Relaxed structures from a DFT study of Ir on Zn's site in ZnS (F-43m)

They can include metastable forms and reference structures, such as a clean host or a free molecule. Learned potentials proposed many of the starting structures, and made any amorphous part.

A periodic cell (IrS27Zn26, charge +1), relaxed in r2SCAN with forces of up to 0.19 eV/Å left:
54
Lattice="-8.0852 0 8.0852 0 8.0852 8.0852 -8.0852 8.0852 0" pbc="T T T"
Zn -2.702 0.058 2.701
Zn -2.668 5.3 2.671
Zn -8.048 5.44 2.684
Zn -8.06 10.772 2.746
Zn -5.275 7.976 2.814
S -4.04 4.002 4.045
S -6.721 6.699 4.098
S -9.414 9.42 4.064
Zn -2.81 7.983 5.274
Zn -5.386 0.059 5.385
Zn -5.409 5.3 5.422
Zn -10.778 5.41 5.392
Zn -8.075 8.079 5.417
Zn -10.767 10.786 5.403
Zn -5.401 10.788 5.399
S -9.423 6.717 6.748
S -4.087 6.706 6.727
S -6.737 9.44 6.743
S -9.423 12.142 6.746
S -6.763 3.95 6.768
S -12.108 9.423 6.756
Zn -2.678 5.442 8.049
Ir -8.09 0.271 8.086
Zn -13.489 5.442 8.121
Zn -8.086 5.368 8.085
Zn -10.757 8.079 8.093
Zn -5.411 8.081 8.079
Zn -13.431 10.768 8.115
Zn -8.084 10.787 8.088
Zn -2.745 10.777 8.053
S -9.332 14.963 9.34
S -9.403 3.95 9.406
S -12.077 6.702 9.449
S -6.745 6.717 9.423
S -9.431 9.438 9.432
S -4.057 9.425 9.415
S -6.742 12.142 9.428
S -12.099 12.166 9.432
S -14.688 9.303 9.573
Zn -5.393 5.409 10.776
Zn -8.092 8.08 10.755
Zn -10.772 10.79 10.767
Zn -5.399 10.786 10.769
S -9.447 6.706 12.078
S -6.754 9.424 12.109
S -12.127 9.469 12.125
S -9.44 12.167 12.095
S -12.128 14.846 12.129
S -14.819 12.166 12.158
Zn -8.11 10.781 13.42
Zn -8.123 5.442 13.486
S -9.569 9.324 14.678
S -12.16 12.168 14.816
S -14.92 14.962 14.922

A periodic cell (IrS27Zn26, charge +1, atomic moments summing to 1.6 μB), relaxed in r2SCAN with forces of up to 0.26 eV/Å left:
54
Lattice="-8.0852 0 8.0852 0 8.0852 8.0852 -8.0852 8.0852 0" pbc="T T T"
Zn -5.374 5.358 0.055
Zn -2.694 0.022 2.698
Zn -5.375 2.676 2.704
Zn -0.031 2.755 2.723
Zn -8.022 5.352 2.722
Zn -2.707 5.395 2.699
Zn -5.378 8.088 2.712
S -4.041 4.028 4.043
S -6.728 6.741 4.046
S -9.421 9.424 4.034
Zn -5.392 0.021 5.385
Zn -2.711 2.676 5.382
Zn -8.056 2.753 5.365
Zn -10.77 5.405 5.401
Zn -5.379 5.395 5.385
Zn -0.064 5.353 5.362
Zn -8.082 8.089 5.395
Zn -5.393 10.777 5.395
S -6.738 4.062 6.742
S -9.432 6.745 6.739
S -4.037 6.742 6.733
S -6.731 9.424 6.735
S -9.439 12.083 6.732
S -12.145 9.421 6.752
Zn -2.709 5.361 8.029
Zn -10.795 2.745 8.105
Zn -5.374 2.747 8.063
Zn -8.086 5.418 8.085
Zn -10.778 8.088 8.089
Zn -5.392 8.089 8.082
Zn -8.086 10.757 8.085
Ir -8.079 16.15 8.089
S -9.431 4.062 9.43
S -12.134 6.743 9.438
S -6.736 6.745 9.432
S -9.437 9.424 9.437
S -4.024 9.422 9.419
S -14.827 9.461 9.446
S -12.116 12.142 9.44
S -6.73 12.082 9.439
S -9.381 14.778 9.4
Zn -5.4 5.407 10.768
Zn -8.089 8.088 10.775
Zn -10.777 10.778 10.775
S -9.441 6.74 12.125
S -12.124 9.447 12.13
S -6.749 9.424 12.138
S -14.81 12.142 12.14
S -9.443 12.141 12.118
S -12.126 14.822 12.129
Zn -10.79 8.086 13.461
S -9.424 9.457 14.816
S -12.137 12.14 14.815
S -14.871 14.775 14.856

A periodic cell (IrS27Zn26, charge +3), relaxed in r2SCAN with forces of up to 0.20 eV/Å left:
54
Lattice="-8.0852 0 8.0852 0 8.0852 8.0852 -8.0852 8.0852 0" pbc="T T T"
Zn -2.763 2.759 0.096
Zn -5.326 5.317 0.075
Zn -5.396 2.702 2.692
Zn -0.107 2.754 2.746
Zn -2.713 5.392 2.699
Zn -5.337 8 2.749
Zn -2.778 0.092 2.762
Zn -8.015 5.318 2.759
S -4.053 4.035 4.031
S -6.755 6.736 4.045
S -9.435 9.418 4.056
Zn -5.324 0.09 5.309
Zn -7.995 2.76 5.323
Zn -0.089 5.318 5.311
Zn -2.773 7.994 5.312
Zn -2.713 2.708 5.377
Zn -10.768 5.398 5.402
Zn -5.387 5.391 5.371
Zn -8.095 8.079 5.414
Zn -5.418 10.755 5.405
S -6.75 4.059 6.734
S -9.444 6.729 6.726
S -4.067 6.742 6.742
S -12.117 9.414 6.739
S -6.752 9.423 6.729
S -9.429 12.104 6.739
Zn -5.337 2.758 7.978
Zn -2.776 5.317 7.991
Zn -8.1 5.425 8.072
Zn -10.755 8.079 8.078
Zn -5.442 8.087 8.078
Zn -8.09 10.745 8.081
Ir -8.091 16.104 8.082
S -14.905 9.37 9.342
S -9.436 4.059 9.423
S -12.125 6.737 9.416
S -6.751 6.727 9.421
S -9.439 9.423 9.421
S -4.069 9.416 9.417
S -12.141 12.109 9.442
S -6.754 12.11 9.419
S -9.426 14.854 9.399
Zn -5.425 5.403 10.749
Zn -8.093 8.086 10.732
Zn -10.767 10.753 10.754
S -9.427 6.74 12.107
S -12.138 9.448 12.12
S -6.755 9.416 12.105
S -14.817 12.104 12.114
S -9.458 12.106 12.126
S -12.136 14.791 12.119
S -12.127 12.105 14.802
S -14.851 14.856 14.84
S -9.362 9.358 14.9

A periodic cell (IrS27Zn26, charge -1, atomic moments summing to 1.6 μB), relaxed in r2SCAN with forces of up to 0.30 eV/Å left:
54
Lattice="-8.0852 0 8.0852 0 8.0852 8.0852 -8.0852 8.0852 0" pbc="T T T"
Zn -8.041 10.745 2.709
Zn -5.331 8.034 2.756
S -4.04 4.023 4.044
S -6.732 6.702 4.068
S -9.437 9.419 4.051
Zn -2.757 8.035 5.327
Zn -5.411 5.345 5.415
Zn -8.082 8.082 5.385
Zn -10.772 10.783 5.399
S -9.425 6.723 6.744
S -4.063 6.704 6.736
S -12.118 9.418 6.735
S -6.735 9.425 6.74
S -9.428 12.134 6.743
S -6.749 3.98 6.755
Zn -2.707 10.751 8.043
Ir -8.092 0.344 8.079
Zn -8.086 5.36 8.085
Zn -10.784 8.081 8.088
Zn -5.384 8.082 8.084
Zn -13.462 10.745 8.129
Zn -8.084 10.793 8.086
Zn -10.735 13.529 8.117
S -9.416 3.978 9.422
S -12.104 6.703 9.438
S -6.743 6.723 9.427
S -9.431 9.425 9.434
S -4.047 9.422 9.437
S -12.109 12.149 9.434
S -6.738 12.132 9.432
S -9.376 14.894 9.383
S -14.683 9.416 9.574
Zn -8.114 13.526 10.737
Zn -10.755 5.346 10.758
Zn -8.087 8.082 10.785
Zn -10.782 10.795 10.781
Zn -5.396 10.782 10.773
Zn -13.469 13.48 10.786
Zn -10.754 16.144 10.752
S -9.434 6.704 12.107
S -6.733 9.422 12.123
S -12.129 9.45 12.127
S -14.82 12.149 12.146
S -9.435 12.149 12.109
S -12.126 14.831 12.129
Zn -13.475 10.794 13.474
Zn -8.126 10.752 13.462
Zn -16.139 13.527 13.519
Zn -10.786 13.478 13.47
Zn -13.503 16.144 13.502
S -9.58 9.431 14.673
S -12.147 12.149 14.821
S -14.875 14.894 14.878
Zn -13.519 13.527 16.141

A periodic cell (IrS27Zn26, charge -3), relaxed in r2SCAN with forces of up to 0.14 eV/Å left:
54
Lattice="-8.0852 0 8.0852 0 8.0852 8.0852 -8.0852 8.0852 0" pbc="T T T"
Zn -2.261 2.239 0.277
Zn -0.342 2.196 2.074
Zn -5.434 2.751 2.702
S -4.032 4.076 4.029
S -6.749 6.752 4.024
S -9.461 9.422 4.002
Zn -2.865 7.964 5.246
Zn -2.645 2.742 5.362
Zn -5.422 5.41 5.363
Zn -13.463 8.036 5.437
Zn -8.083 8.129 5.362
Zn -7.624 2.125 6.157
S -4.09 6.708 6.746
S -9.408 6.761 6.729
S -12.058 9.466 6.718
S -6.739 9.461 6.73
S -9.418 12.178 6.734
S -6.633 4.116 6.811
Ir -8.25 0.659 8.049
Zn -8.049 5.442 8.093
Zn -10.749 8.112 8.097
Zn -5.388 8.13 8.085
Zn -8.079 10.827 8.09
Zn -13.325 10.866 8.149
Zn -10.705 13.587 8.138
S -9.446 4.164 9.4
S -12.12 6.737 9.392
S -14.558 9.427 9.409
S -6.764 12.187 9.439
S -9.405 14.98 9.391
S -6.721 6.784 9.477
S -4.083 9.413 9.513
S -9.411 9.464 9.463
S -12.02 12.207 9.504
Zn -10.78 5.427 10.733
Zn -13.447 8.065 10.774
Zn -8.238 13.545 10.759
Zn -10.84 16.064 10.83
Zn -8.078 8.14 10.853
Zn -10.701 10.857 10.904
Zn -13.523 13.43 10.851
S -9.436 6.708 12.104
S -12.188 9.47 12.074
S -14.906 12.086 12.083
S -6.689 9.451 12.188
S -9.329 12.138 12.2
S -12.133 14.742 12.205
Zn -13.473 10.918 13.456
Zn -10.765 13.343 13.528
Zn -16.045 13.527 13.476
S -9.804 9.461 14.457
S -12.151 12.115 14.903
S -14.929 14.978 14.879
Zn -13.54 13.549 16.049

A periodic cell (IrS27Zn26, charge -2, atomic moments summing to 0.8 μB), relaxed in r2SCAN with forces of up to 0.15 eV/Å left:
54
Lattice="-8.0852 0 8.0852 0 8.0852 8.0852 -8.0852 8.0852 0" pbc="T T T"
Zn -2.403 2.444 0.207
Zn -0.198 2.438 2.425
Zn -5.414 2.73 2.689
Zn -5.306 8.018 2.746
S -4.048 4.054 4.06
S -6.73 6.725 4.064
S -9.488 9.413 4.096
Zn -2.734 8.021 5.316
Zn -5.415 5.372 5.426
Zn -8.079 8.105 5.39
Zn -10.766 10.818 5.425
S -9.424 6.724 6.726
S -4.052 6.727 6.74
S -12.106 9.424 6.724
S -6.723 9.441 6.742
S -6.74 4.006 6.764
S -9.412 12.163 6.754
Zn -8.074 5.404 8.091
Zn -10.78 8.078 8.085
Zn -5.373 8.109 8.095
Zn -13.421 10.774 8.112
Zn -8.075 10.807 8.089
Zn -10.683 13.597 8.133
Ir -8.356 0.809 8.36
S -12.113 6.702 9.415
S -6.705 6.726 9.441
S -9.419 9.423 9.431
S -12.065 12.181 9.424
S -6.737 12.161 9.424
S -9.379 15.023 9.395
S -9.446 4.161 9.468
S -4.075 9.418 9.502
S -14.568 9.457 9.584
Zn -8.125 13.591 10.692
Zn -10.785 5.435 10.805
Zn -8.072 8.082 10.788
Zn -10.763 10.805 10.783
Zn -13.502 13.405 10.831
Zn -10.81 16.118 10.824
S -9.396 6.709 12.131
S -12.099 9.436 12.11
S -6.702 9.417 12.122
S -14.88 12.031 12.08
S -9.4 12.173 12.085
S -12.139 14.757 12.17
Zn -8.077 10.768 13.442
Zn -13.444 10.839 13.458
Zn -10.804 13.392 13.524
Zn -16.041 13.476 13.481
Zn -13.51 16.103 13.531
S -9.568 9.464 14.569
S -12.063 12.025 14.902
S -14.845 14.836 14.861
Zn -13.467 13.473 16.053

A periodic cell (IrS27Zn26, atomic moments summing to 2.4 μB), relaxed in r2SCAN with forces of up to 0.26 eV/Å left:
54
Lattice="-8.0852 0 8.0852 0 8.0852 8.0852 -8.0852 8.0852 0" pbc="T T T"
Zn -5.379 5.388 0.01
Zn -2.705 0.01 2.705
Zn -5.388 2.699 2.696
Zn -8.076 5.388 2.706
Zn -5.381 8.086 2.704
S -4.041 4.041 4.044
S -6.735 6.739 4.048
S -9.431 9.432 4.042
Zn -5.38 0.01 5.38
Zn -8.084 2.708 5.383
Zn -2.696 2.699 5.389
Zn -10.777 5.395 5.394
Zn -5.391 5.393 5.391
Zn -0.009 5.389 5.38
Zn -8.086 8.092 5.39
S -6.738 4.04 6.739
S -9.43 6.737 6.739
S -4.046 6.739 6.736
S -12.128 9.432 6.74
S -6.734 9.429 6.737
S -9.431 12.123 6.739
Zn -10.787 2.709 8.086
Zn -5.384 2.708 8.084
Zn -8.086 5.395 8.085
Zn -2.705 5.389 8.076
Zn -10.78 8.092 8.084
Zn -5.391 8.092 8.087
Zn -8.085 10.78 8.085
Ir -8.084 16.16 8.086
S -9.43 4.04 9.433
S -12.122 6.739 9.436
S -6.739 6.737 9.432
S -9.433 9.429 9.435
S -4.041 9.432 9.432
S -12.124 12.127 9.438
S -6.737 12.122 9.434
S -14.798 9.452 9.458
S -9.46 14.79 9.463
Zn -8.086 2.708 10.788
Zn -10.78 5.394 10.779
Zn -5.393 5.396 10.776
Zn -8.084 8.092 10.78
Zn -10.781 10.783 10.781
S -9.433 6.738 12.124
S -12.126 9.437 12.129
S -6.738 9.432 12.13
S -14.816 12.128 12.131
S -9.438 12.127 12.126
S -12.127 14.813 12.129
Zn -10.788 8.086 13.467
Zn -13.475 10.782 13.474
S -9.455 9.452 14.8
S -12.13 12.127 14.818
S -14.792 14.79 14.795

A periodic cell (IrS27Zn26, charge +2, atomic moments summing to 0.8 μB), relaxed in r2SCAN with forces of up to 0.25 eV/Å left:
54
Lattice="-8.0852 0 8.0852 0 8.0852 8.0852 -8.0852 8.0852 0" pbc="T T T"
Zn -2.75 2.724 0.037
Zn -5.343 5.381 0.061
Zn -2.73 0.084 2.731
Zn -5.39 2.712 2.692
Zn -2.679 5.349 2.682
Zn -8.015 5.374 2.736
Zn -0.04 2.721 2.751
Zn -5.31 8.002 2.771
S -4.035 4.028 4.04
S -6.724 6.727 4.076
S -9.421 9.422 4.068
Zn -5.343 0.079 5.342
Zn -8.04 2.726 5.323
Zn -0.057 5.38 5.342
Zn -2.771 8.007 5.308
Zn -2.69 2.714 5.393
Zn -5.392 5.348 5.397
Zn -10.762 5.407 5.404
Zn -8.073 8.087 5.42
Zn -5.398 10.771 5.401
S -9.421 6.729 6.739
S -4.066 6.729 6.73
S -12.097 9.417 6.741
S -6.734 9.439 6.74
S -9.415 12.134 6.741
S -6.752 4.002 6.752
Zn -5.325 2.723 8.034
Zn -2.727 5.377 8.021
Ir -8.079 0.052 8.087
Zn -8.081 5.399 8.081
Zn -10.743 8.082 8.088
Zn -5.414 8.087 8.076
Zn -8.08 10.776 8.083
S -9.407 4.003 9.411
S -12.088 6.729 9.439
S -6.737 6.729 9.422
S -9.422 9.434 9.425
S -4.061 9.425 9.423
S -12.112 12.135 9.443
S -6.737 12.132 9.422
S -9.381 14.879 9.391
S -14.785 9.348 9.458
Zn -8.085 8.084 10.743
Zn -5.402 5.41 10.763
Zn -10.76 10.767 10.763
S -9.434 6.732 12.093
S -6.741 9.419 12.102
S -12.126 9.454 12.122
S -14.807 12.134 12.135
S -9.442 12.14 12.112
S -12.118 14.822 12.123
S -9.455 9.354 14.786
S -12.136 12.138 14.811
S -14.858 14.882 14.865

A periodic cell (IrS27Zn26, charge -2, atomic moments summing to 0.8 μB), relaxed in r2SCAN with forces of up to 0.24 eV/Å left:
54
Lattice="-8.0852 0 8.0852 0 8.0852 8.0852 -8.0852 8.0852 0" pbc="T T T"
Zn -8.116 5.476 2.649
Zn -5.366 2.7 2.691
Zn -10.714 8.041 2.68
Zn -8.028 10.748 2.785
Zn -5.28 7.995 2.873
S -4.014 4.039 4.055
S -6.725 6.68 4.114
S -9.439 9.427 4.097
Zn -10.773 5.392 5.383
Zn -5.343 5.383 5.445
Zn -8.071 8.083 5.409
Zn -10.768 10.799 5.44
S -6.78 4.085 6.682
S -12.124 9.401 6.699
S -9.439 6.737 6.766
S -4.002 6.728 6.77
S -6.72 9.431 6.761
S -9.418 12.147 6.772
Zn -6.054 2.094 7.612
Ir -7.846 0.483 8.105
Zn -13.495 5.447 8.065
Zn -8.076 5.38 8.097
Zn -10.815 8.105 8.102
Zn -5.356 8.084 8.095
Zn -8.075 10.803 8.104
Zn -10.736 13.512 8.238
S -12.171 12.102 9.341
S -6.726 6.731 9.438
S -9.44 9.439 9.44
S -4.002 9.428 9.443
S -9.333 14.935 9.383
S -9.371 3.986 9.459
S -12.092 6.703 9.476
S -6.717 12.143 9.453
S -14.594 9.448 9.81
Zn -10.868 10.848 10.727
Zn -13.42 13.404 10.734
Zn -10.718 5.354 10.779
Zn -8.082 8.093 10.78
S -9.401 6.713 12.134
S -6.722 9.44 12.108
S -9.461 12.165 12.059
S -12.116 14.792 12.098
S -12.056 9.45 12.204
S -14.8 12.179 12.203
Zn -8.145 10.815 13.412
Zn -13.472 16.116 13.449
Zn -10.741 8.078 13.502
Zn -13.447 10.8 13.491
Zn -16.111 13.55 13.578
S -9.425 9.438 14.73
S -12.101 12.138 14.854
S -14.823 14.924 14.893
Zn -10.708 10.736 16.134

A periodic cell (IrS27Zn26, charge -2, atomic moments summing to 0.8 μB), relaxed in r2SCAN with forces of up to 0.19 eV/Å left:
54
Lattice="-8.0852 0 8.0852 0 8.0852 8.0852 -8.0852 8.0852 0" pbc="T T T"
Zn -8.071 10.771 2.71
Zn -5.339 8.028 2.757
S -4.036 4.045 4.032
S -6.756 6.71 4.038
S -9.448 9.429 4.051
Zn -2.799 8.02 5.319
Zn -5.395 5.411 5.372
Zn -8.087 8.077 5.38
Zn -10.765 10.805 5.402
Zn -7.714 2.238 5.866
S -6.709 4.14 6.738
S -9.452 6.723 6.729
S -4.061 6.701 6.747
S -12.1 9.397 6.683
S -6.746 9.429 6.734
S -9.423 12.156 6.737
Ir -7.916 0.642 7.853
Zn -5.65 2.438 7.916
Zn -2.756 10.771 8.047
Zn -8.095 5.401 8.083
Zn -10.783 8.096 8.085
Zn -5.39 8.082 8.079
Zn -8.088 10.806 8.085
Zn -10.754 13.511 8.18
S -9.359 14.909 9.349
S -9.429 3.998 9.402
S -12.11 6.714 9.429
S -6.741 6.731 9.443
S -9.433 9.438 9.43
S -4.066 9.428 9.446
S -12.152 12.062 9.352
S -6.751 12.159 9.421
S -14.699 9.428 9.641
Zn -10.753 5.361 10.747
Zn -13.433 13.41 10.721
Zn -10.726 16.128 10.712
Zn -8.088 8.107 10.787
Zn -5.413 10.813 10.757
Zn -10.777 10.874 10.791
Zn -8.219 13.502 10.758
S -9.441 6.722 12.104
S -6.665 9.39 12.095
S -12.146 9.454 12.114
S -14.836 12.166 12.146
S -12.074 14.756 12.07
S -9.348 12.051 12.154
Zn -10.724 13.387 13.408
Zn -13.416 16.074 13.418
Zn -13.481 10.8 13.463
Zn -16.13 13.567 13.532
S -9.716 9.452 14.655
S -12.178 12.178 14.816
S -14.855 14.969 14.838
Zn -13.558 13.57 16.122

A periodic cell (IrS27Zn26, charge -3), relaxed in r2SCAN with forces of up to 0.18 eV/Å left:
54
Lattice="-8.0852 0 8.0852 0 8.0852 8.0852 -8.0852 8.0852 0" pbc="T T T"
Zn -0.438 2.099 2.036
Zn -5.386 2.733 2.706
Zn -8.133 5.483 2.673
Zn -5.213 7.964 2.892
S -4.03 4.069 4.078
S -6.72 6.694 4.119
S -9.49 9.436 4.059
Zn -8.086 8.131 5.36
Zn -10.752 10.832 5.439
Zn -5.352 5.413 5.479
S -6.77 4.107 6.717
S -9.454 6.781 6.738
S -12.133 9.443 6.704
S -6.74 9.457 6.739
S -4.005 6.759 6.795
S -9.416 12.191 6.777
Zn -6.062 2.105 7.697
Zn -8.093 5.426 8.089
Zn -13.513 5.486 8.054
Zn -10.826 8.137 8.101
Zn -5.386 8.116 8.096
Zn -8.089 10.825 8.093
Ir -7.91 0.592 8.279
Zn -10.729 13.547 8.258
S -9.471 4.114 9.416
S -6.739 6.763 9.445
S -9.44 9.458 9.447
S -12.153 12.143 9.371
S -9.336 14.962 9.423
S -12.069 6.701 9.47
S -4.043 9.458 9.454
S -6.734 12.169 9.453
S -14.407 9.5 9.89
Zn -10.872 10.86 10.749
Zn -10.714 5.411 10.839
Zn -8.082 8.117 10.803
Zn -13.497 13.361 10.78
Zn -10.781 16.111 10.787
S -6.728 9.467 12.141
S -14.9 12.154 12.135
S -9.457 12.165 12.102
S -12.172 14.796 12.103
S -9.395 6.763 12.181
S -12.022 9.466 12.247
Zn -13.518 10.861 13.399
Zn -8.156 10.811 13.491
Zn -10.802 13.501 13.464
Zn -13.488 16.121 13.493
Zn -10.706 8.132 13.569
Zn -16.018 13.557 13.555
S -9.434 9.473 14.841
S -12.167 12.171 14.814
S -14.849 14.971 14.943
Zn -10.784 10.815 16.119

A periodic cell (IrS27Zn26, charge -3), relaxed in r2SCAN with forces of up to 0.20 eV/Å left:
54
Lattice="-8.0852 0 8.0852 0 8.0852 8.0852 -8.0852 8.0852 0" pbc="T T T"
Zn -2.037 2.099 0.402
S -4.064 4.053 4.026
S -6.783 6.74 3.997
S -9.434 9.442 4.043
Zn -2.887 7.943 5.199
Zn -5.467 5.394 5.346
Zn -2.698 2.712 5.381
Zn -8.085 8.093 5.385
Zn -7.683 2.099 6.045
S -9.431 6.739 6.741
S -4.107 6.679 6.714
S -12.128 9.447 6.728
S -6.729 9.441 6.739
S -9.443 12.152 6.728
S -6.695 4.088 6.772
Ir -8.272 0.59 7.897
Zn -8.073 5.405 8.092
Zn -2.659 5.474 8.129
Zn -10.791 8.095 8.082
Zn -5.346 8.118 8.082
Zn -8.087 10.808 8.085
Zn -13.474 10.796 8.158
S -9.407 14.952 9.338
S -12.17 6.737 9.389
S -6.723 6.768 9.447
S -9.434 9.436 9.439
S -14.832 9.452 9.427
S -6.762 12.172 9.406
S -9.398 4.093 9.469
S -4.045 9.425 9.484
S -12.088 12.156 9.456
Zn -10.826 5.391 10.707
Zn -13.559 8.109 10.695
Zn -5.427 10.816 10.744
Zn -8.253 13.524 10.719
Zn -8.087 8.117 10.823
Zn -16.101 10.797 10.778
Zn -13.458 13.492 10.799
Zn -10.773 16.102 10.779
Zn -10.74 10.838 10.866
S -12.241 9.448 12.016
S -9.456 6.68 12.062
S -6.684 9.423 12.127
S -9.361 12.12 12.147
S -14.8 12.154 12.166
S -12.084 14.776 12.169
Zn -8.043 5.471 13.508
Zn -13.387 10.842 13.517
Zn -10.768 13.337 13.493
Zn -13.478 16.098 13.481
S -9.874 9.478 14.381
S -14.926 14.952 14.845
S -12.111 12.12 14.902
Zn -13.54 13.528 16.004

A periodic cell (IrS64Zn63, charge +1, atomic moments summing to 1.6 μB), relaxed in r2SCAN:
128
Lattice="-10.7802 0 10.7802 0 10.7802 10.7802 -10.7802 10.7802 0" pbc="T T T"
Zn -5.393 5.393 0.009
Zn -8.073 8.05 0.047
Zn -2.679 0.017 2.687
Zn -5.383 2.69 2.696
Zn -8.07 5.364 2.708
Zn -2.705 5.405 2.701
Zn -10.725 8.043 2.727
Zn -5.393 8.085 2.699
Zn -8.073 10.782 2.715
S -4.04 4.038 4.04
S -6.738 6.732 4.043
S -9.429 9.438 4.044
S -12.115 12.124 4.033
Zn -5.39 0.007 5.39
Zn -8.08 2.692 5.392
Zn -2.702 2.692 5.388
Zn -10.769 5.394 5.386
Zn -5.391 5.387 5.39
Zn -0.013 5.394 5.393
Zn -13.468 8.089 5.396
Zn -8.077 8.083 5.394
Zn -2.705 8.084 5.386
Zn -10.778 10.782 5.402
Zn -5.39 10.776 5.39
Zn -8.084 13.475 5.398
S -6.74 4.038 6.741
S -9.432 6.742 6.737
S -4.043 6.732 6.738
S -12.128 9.434 6.738
S -6.736 9.43 6.739
S -14.824 12.123 6.741
S -9.43 12.127 6.738
S -12.129 14.809 6.733
Zn -8.102 0.016 8.091
Zn -5.399 2.689 8.084
Zn -10.757 2.753 8.055
Zn -13.477 5.407 8.083
Zn -8.077 5.405 8.079
Zn -2.712 5.364 8.072
Zn -0.057 8.043 8.052
Zn -16.166 8.089 8.093
Zn -10.778 8.092 8.086
Zn -5.389 8.085 8.081
Zn -13.473 10.783 8.089
Zn -8.086 10.778 8.086
Zn -10.781 13.471 8.087
Zn -5.397 13.475 8.084
Zn -8.088 16.165 8.088
S -9.436 4.062 9.436
S -12.132 6.746 9.429
S -6.734 6.743 9.434
S -14.825 9.434 9.434
S -9.432 9.433 9.432
S -4.033 9.439 9.432
S -17.541 12.119 9.448
S -12.128 12.125 9.433
S -6.736 12.125 9.431
S -14.831 14.807 9.434
S -9.429 14.815 9.43
S -12.134 17.481 9.425
Zn -2.709 8.051 10.732
Ir -10.776 0.008 10.783
Zn -13.486 2.739 10.793
Zn -8.075 2.74 10.765
Zn -10.781 5.424 10.78
Zn -5.388 5.393 10.771
Zn -13.475 8.092 10.783
Zn -8.086 8.092 10.777
Zn -16.164 10.781 10.783
Zn -10.781 10.781 10.78
Zn -5.398 10.781 10.777
Zn -13.475 13.47 10.78
Zn -8.086 13.47 10.78
Zn -10.781 16.142 10.78
S -12.126 4.062 12.124
S -14.827 6.743 12.127
S -9.429 6.746 12.131
S -17.529 9.439 12.128
S -12.128 9.433 12.128
S -6.736 9.434 12.127
S -20.227 12.149 12.144
S -14.825 12.125 12.13
S -9.433 12.125 12.128
S -4.021 12.12 12.113
S -17.516 14.829 12.135
S -12.132 14.815 12.131
S -6.731 14.807 12.127
S -14.812 17.525 12.125
S -9.428 17.481 12.135
S -12.051 20.181 12.077
Zn -10.807 2.755 13.506
Zn -8.085 5.407 13.476
Zn -10.784 8.092 13.474
Zn -5.395 8.089 13.467
Zn -13.476 10.778 13.474
Zn -8.088 10.783 13.471
Zn -16.164 13.475 13.476
Zn -10.78 13.47 13.473
Zn -13.473 16.165 13.473
S -12.129 6.741 14.823
S -14.826 9.43 14.821
S -9.434 9.434 14.823
S -17.516 12.134 14.826
S -12.131 12.127 14.822
S -6.736 12.122 14.82
S -20.204 14.835 14.832
S -14.824 14.827 14.822
S -9.432 14.809 14.828
S -17.513 17.528 14.826
S -12.128 17.521 14.817
S -14.803 20.214 14.804
Zn -8.093 8.089 16.163
Zn -10.784 10.782 16.158
Zn -13.477 13.476 16.162
Zn -16.171 16.174 16.17
S -12.133 9.438 17.516
S -14.825 12.134 17.516
S -9.446 12.124 17.527
S -17.517 14.827 17.519
S -12.138 14.835 17.509
S -20.214 17.52 17.523
S -14.828 17.528 17.515
S -17.538 20.214 17.536
Zn -13.487 10.782 18.847
S -12.112 12.146 20.201
S -14.825 14.829 20.205
S -17.529 17.524 20.215
S -20.289 20.178 20.263
